Computed values

Calculations on NaCuHgGeSSe3 in P1 with PBEsol yield an atomic volume of 24.4 Å³/atom.
With PBE0, we obtain for Al2SiTe in I-42d, no. 122 ([001]–[100] shear strain: +0.75%) a computed direct band gap of 2.228 eV, a strain energy Es of 0.191 meV per atom and a shear stress τ of 0.310 GPa.
Calculations on RuIr3 in Pm-3m, no. 221 with r2SCAN yield an atomic volume of 14.0 Å³/atom.
Calculations on CaZn2Ga2N4 in Cm, no. 8 with LMBJ yield a CBM effective mass of 0.26 mₑ.
Calculations on MgVO3 in Cmcm with SCAN+rVV10 yield a CBM effective mass of 2.20 mₑ.
With MACE-MPA-0+D3(BJ) (machine-learned potential), we obtain for 27R-SiC in R3m, no. 160 (-1.6% biaxial strain parallel to (0001)) an atomic volume of 10.1 Å³/atom. In the lab, unstrained SiC (27-layer polytype, R3m) shows a volume of 10.34 Å³/atom (diffraction).
With r²SCAN+D3(BJ), we obtain for C2HgN2S2 in C2/m, no. 12 (remark: without LO-TO splitting) a highest-frequency Γ mode without LO–TO splitting of 2143 cm-1. Experimentally, C2HgN2S2 (C2/m) has a highest zone-centre phonon of 2112 cm⁻¹ (Raman spectroscopy).
Calculations on MoSi2-type Cr2Al (+2% axial strain in the [100] direction) with PET-OMat-S (machine-learned potential) yield an atomic volume of 13.0 Å³/atom.
With HSE06+D3(BJ), we obtain for TaBTe in R-3m, no. 166 an elastic stiffness coefficient c33 of 169.0 GPa, an elastic stiffness coefficient c44 of 78.27 GPa and a Hill-averaged Poisson ratio of 0.158.
With PBEsol, we obtain for CsPOBrCl3 in P1 a polycrystalline shear modulus in the Voigt-Reuss-Hill approximation of 2.94 GPa, an isotropic Young's modulus in the Voigt–Reuss–Hill (VRH) scheme of 7.69 GPa, a Hill-averaged Poisson ratio of 0.308, a polycrystalline longitudinal elastic wave velocity vl of 1.886 km s⁻¹ and a S-wave velocity of the polycrystalline material of 0.994 km s⁻¹.
Calculations on TiPdAu in I4mm, no. 107 with PBEsol yield a ΔEf of -0.63 eV/atom.
Calculations on Al2B3N4As in Imm2, no. 44 with TPSS yield a computed direct band gap of 0.440 eV.